DFT results

DFT-LDA predicts that tetragonal CaRuO2Se [P4/mmm] (remark: doubtful) has a largest atomic spin magnetic moment of 0.000 μ_B. DFT (PBE) predicts that trigonal lanthanum yttriate [P-3m1] ([11-20]–[1-100] shear strain: +3.38%) has an elastic strain energy of 1.952 meV/atom and a τ_shear of 1.217 GPa. DFT (PBEsol) gives monoclinic In3Al2As5 (indium aluminum arsenide) [Cm] (ε_biax = +1.5% in the (001) plane, all other strains zero) an elastic strain energy of 5.032 meV/atom and a mean in-plane stress (negative in compression) of 2.024 GPa. revPBE gives cubic Ag3CdNiSe4 (silver cadmium nickel selenide) [P-43m] (spin-paired calculation) a calculated VBM–CBM gap of 0.00 eV. DFT (PBE) predicts that zinc-blende hafnium(IV) carbide has a calculated min. direct gap of 0.290 eV. optB88-vdW gives ZrNbCSi [R3m] a calculated VBM–CBM gap of 0.00 eV. PBE0@PBE predicts that hexagonal HCdOCl [P6_3mc] (-1.2% axial strain in the [11-20] direction) has a calculated min. direct gap of 4.587 eV. DFT (PBEsol) predicts that BeHg3Zn2Se6 [Cm] (on the lattice of BeHg3Zn2S6) (remark: doubtful: a control may not isolate what it is meant to, or may not be quite as described) has an effective mass of electrons of 0.07 mₑ. DFT (PBEsol) predicts that PbHf2SiO8 [P2] (on the lattice of SnHf2SiO8) has a calculated VBM–CBM gap of 2.32 eV. DFT (PBE) gives cubic Li3Ga intermetallic [Fm-3m] (-1% axial strain in the [111] direction) an average volume per atom of 16.1 Å^3/atom. DFT (PBEsol) gives monoclinic Co2NiSn2S2 (cobalt nickel tin sulfide) [C2/m] (-1% axial strain in the [001] direction) a distance from S to its farthest first-shell neighbor of 2.154 Å and a mean transverse normal strain of 0.283 %. WC gives rhombohedral Mo6TlTe8 (molybdenum thallium telluride) [R-3] a density of electronic states g(E) within roughly 0.4 eV on either side of the Fermi level of 0.411 states/eV per atom. DFT (PBE) predicts that monoclinic CuGaSiO4 [Cc] (biaxially strained by +3% in the (001) plane) (remark: without LO-TO splitting) has an ω_max(Γ) of 947 cm^-1. DFT (PBE) predicts that rhombohedral yttrium monoaluminate [R-3c] has an average volume per atom of 10.4 Å^3/atom. In experiments on YAlO3 (P63/mmc), the volume is 12.34 Å³/atom (diffraction). DFT (PBEsol) gives trigonal In3Al3N2As4 [P3m1] an E_form of -0.14 eV atom⁻¹. DFT (PBE) gives Be2Cr [P63/mmc] (remark: doubtful) a unit-cell edge length a of 4.212 Å, a unit cell dimension c of 6.907 Å, a ρ of 4.383 g/cm³, a mean distance to the closest neighbouring atom of 2.205 Å, a minimum distance from Cr to its nearest neighbors of 2.461 Å and a distance from Cr to its farthest first-shell neighbor of 2.598 Å. When it is measured, a = 4.239, c = 6.919 Å (MgZn2 type) and the density is 4.245 g/cm³ (X-ray density). DFT (PBE) gives rhombohedral MoSTe [R3m] (4 GPa) a calculated VBM–CBM gap of 0.17 eV. DFT (PBE) gives trigonal Sn3Ge4Si5 [P3m1] a calculated VBM–CBM gap of 0.00 eV. EAM (force field) gives tetragonal Co3Pt2Pd3 intermetallic [P4mm] a C44 of 92.78 GPa, a νH of 0.371, a polycrystalline longitudinal elastic wave velocity vl of 4.767 km s⁻¹, a speed of sound (shear waves, polycrystal) of 2.155 km s⁻¹ and a Debye characteristic temperature from elastic data of 305.1 K. CHGNet 0.3.0 (machine-learned potential) gives cubic ZnCdGa4O8 (zinc cadmium gallium oxide) [F-43m] (10 GPa) an average volume per atom of 10.8 Å^3/atom. MACE-MPA-0 (machine-learned potential) predicts that orthorhombic Zr2GeSiS8 [Pmmm] (remark: without LO-TO splitting) has an ω_max(Γ) of 390 cm^-1. DFT (r2SCAN) gives hexagonal AlCu intermetallic [P-6m2] an E_form of -0.14 eV atom⁻¹. Measurements on AlCu (C2/m) find a formation enthalpy of -9.5 kcal/mol, or -0.206 eV/atom (298 K). PBE+D3(BJ) gives monoclinic MoSeTe [Pm] a unit-cell edge length a of 6.089 Å, a b lattice parameter of 3.363 Å, a unit cell dimension c of 12.85 Å, a ρ of 7.645 g/cm³, a mean distance to the closest neighbouring atom of 2.618 Å and an angle between the a and c axes of the conventional cell of 92.58 °. DFT (PBEsol) gives a two-dimensional (2D) nanosheet of scandium sesquitelluride (+2% uniaxial strain along the shortest lattice vector) (remark: doubtful) an effective mass of electrons of 0.46 mₑ.